Calculated properties

HSE06 gives CaBi2O(BO3)2 in No. 62 a calculated direct band gap of 4.38 eV.
HSE06 predicts that Sr3Cu4Tc2O5S4 in No. 12 has a calculated direct band gap of 0.73 eV.
As measured, SnO2 (P42/mnm) has a band gap of 3.6 eV (300 K, optical). As measured, SnO2 (rutile, P42/mnm) has a band gap of 3.8 eV (powder, UV-vis-NIR diffuse reflectance). HSE06 gives SnO2 in Pnma a calculated direct band gap of 3.08 eV and a calculated energy gap including spin-orbit interaction of 3.08 eV.
HSE06 predicts that Rb2BeSiTe2Se2 in C2/c has a calculated direct band gap of 2.63 eV.
HSE06 predicts that LiNbSeS in P63mc has a calculated direct band gap of 1.85 eV and a calculated energy gap including spin-orbit interaction of 1.05 eV.
HSE06 predicts that CdZnGe2O6 in C2/c has a calculated direct band gap of 3.61 eV and a calculated energy gap including spin-orbit interaction of 3.51 eV.
HSE06 predicts that ZnAlON in No. 29 has a calculated direct band gap of 3.67 eV.
HSE06 gives NpB6O12 in C2/c a calculated direct band gap of 3.68 eV and a calculated energy gap including spin-orbit interaction of 3.28 eV.
HSE06 gives Al2HfO5 in No. 55 a calculated direct band gap of 5.19 eV and a calculated energy gap including spin-orbit interaction of 5.19 eV.
HSE06 predicts that HfSnO3 in No. 148 has a calculated direct band gap of 4.40 eV and a calculated energy gap including spin-orbit interaction of 3.28 eV.
HSE06 gives ZnAlNS in Pca21 a calculated direct band gap of 3.99 eV.
HSE06 predicts that NaCa13Cm(O2)15 in No. 79 has a calculated direct band gap of 5.22 eV.
r²SCAN+U gives Ag12Mo4O17 in No. 81 a calculated direct band gap of 1.16 eV.
HSE06 predicts that TiO(SO4) in Pnma has a calculated direct band gap of 4.96 eV.
HSE06 gives TlAgMgCdSe4 in No. 17 a calculated direct band gap of 0.85 eV and a calculated energy gap including spin-orbit interaction of 0.77 eV.
HSE06 gives Al7Si4As7 in No. 156 a calculated direct band gap of 1.47 eV and a calculated energy gap including spin-orbit interaction of 1.13 eV.